r2SCAN gives zircon-type lanthanum phosphate an electrons per atom (filled shells, O 2p) of 4.9 and a band centre from the valence band top (filled shells, O 2p) of -2.33 eV. r2SCAN predicts that Ca6Pd3Pt [P2_1/m] has a mean Bader charge (Ca) of 1.28 e, a mean Bader charge (Pd) of -1.89 e and a mean Bader charge (Pt) of -2.02 e. r²SCAN+rVV10 predicts that PdV2Te6 [C2/m] has a log moment slope with log volume of 0.44 and a hydrostatic bulk modulus of 33.3 GPa. r²SCAN+rVV10 predicts that Mn2CrTe4 [Imma] has an electrons per atom (filled shells, Mn 3d) of 5.4, a band centre from the Fermi level (filled shells, Mn 3d) of -3.76 eV, an electrons per atom (filled shells, Cr 3d) of 4.8, a band centre from the Fermi level (filled shells, Cr 3d) of -2.31 eV, an electrons per atom (filled shells, Te 5s) of 1.8 and a band centre from the Fermi level (filled shells, Te 5s) of -11.51 eV. Measurements on MnTe (hexagonal, P63/mmc) find a longitudinal speed of sound of 3.32 km/s (306 K, in 40 kOe magnetic field), a transverse speed of sound of 1.73 km/s (321 K, in 40 kOe magnetic field) and a Debye temperature of 160 K. r²SCAN+rVV10 gives rocksalt manganese telluride a bulk over shear modulus of 1.64, a longitudinal sound speed of 4.11 km/s, a transverse sound speed of 2.38 km/s, a mean sound speed of 2.65 km/s, a Debye temperature of 272 K and a minimum lattice thermal conductivity of 0.59 W/(m K). r2SCAN predicts that Sc2Pt2In3Ga [Cm] has a plasma frequency of 3.79 eV, a rms Fermi velocity of 5.35 ×10⁵ m/s, a resistivity times mean free path of 19.7 ×10⁻¹⁶ Ω m², a lowest plasma frequency of 3.07 eV, a highest plasma frequency of 4.52 eV and a resistivity times mean free path along best axis of 14.2 ×10⁻¹⁶ Ω m². r²SCAN+rVV10 gives YSb3S6 [P2_1/m] a calculated least direct gap of 1.06 eV and a calculated band gap with spin-orbit coupling of 1.04 eV. r²SCAN shifted to the HSE06 gap gives YBiMoO6 [P-31c] a calculated onset above band gap of 0.70 eV, an onset of direct absorption at 10 per μm of 3.03 eV, a direct absorption at 589 nm of 0.00 per μm and an efficiency of an ideal solar cell 0.5 μm thick by direct absorption of 8.2 %. r2SCAN gives Zr3Rh2PdZnAl2 [Amm2] (remark: metallic, and in good metals electrons carry most of the heat) a bulk over shear modulus of 2.93, a longitudinal sound speed of 5.41 km/s, a transverse sound speed of 2.62 km/s, a mean sound speed of 2.94 km/s, a Debye temperature of 340 K and a minimum lattice thermal conductivity of 0.89 W/(m K). In the lab, GdH3 (P-3c1) shows an optical gap of 2.55 eV (at an unstated temperature, by optical transmission, on a film). HSE06 gives gadolinium trihydride [P-3c1] a calculated least direct gap of 0.49 eV. r2SCAN predicts that SrIr2In3 [Cmcm] has an interband ε2 (3 eV) of 8.0 and an interband ε2 (5 eV) of 8.3. r²SCAN+rVV10 gives the 119Sn Mössbauer spectrum of K3Er3SnS8 [R-3m] an isomer shift against CaSnO3 or SnO2 (Sn) of 1.07 mm/s, a quadrupole splitting (Sn) of 0.07 mm/s, a field gradient Vzz (Sn) of -0.84 ×10²¹ V/m² and a field gradient's asymmetry (Sn) of 0.00. r2SCAN predicts that La5Pb3Se [P63/mcm] has a log moment slope with log volume of 0.20 and a hydrostatic bulk modulus of 52.0 GPa. r2SCAN predicts that Ca3TcO6 [R-3] has an energy above hull of 0.0 meV/atom, a cohesive energy of 5.60 eV/atom and a density of 3.80 g/cm³. r²SCAN+rVV10 predicts that BaEuZnS3 [Cmcm] has a quadrupole coupling size (Eu) of 59.4 MHz, a highest NQR line (Eu) of 17.2 MHz, a field gradient Vzz (Zn) of -4.38 ×10²¹ V/m², a field gradient's asymmetry (Zn) of 0.51, a quadrupole coupling size (Zn) of 12.9 MHz and a highest NQR line (Zn) of 3.70 MHz. r2SCAN gives La8In3 [C2/m] a resistivity times mean free path along worst axis of 39.1 ×10⁻¹⁶ Ω m².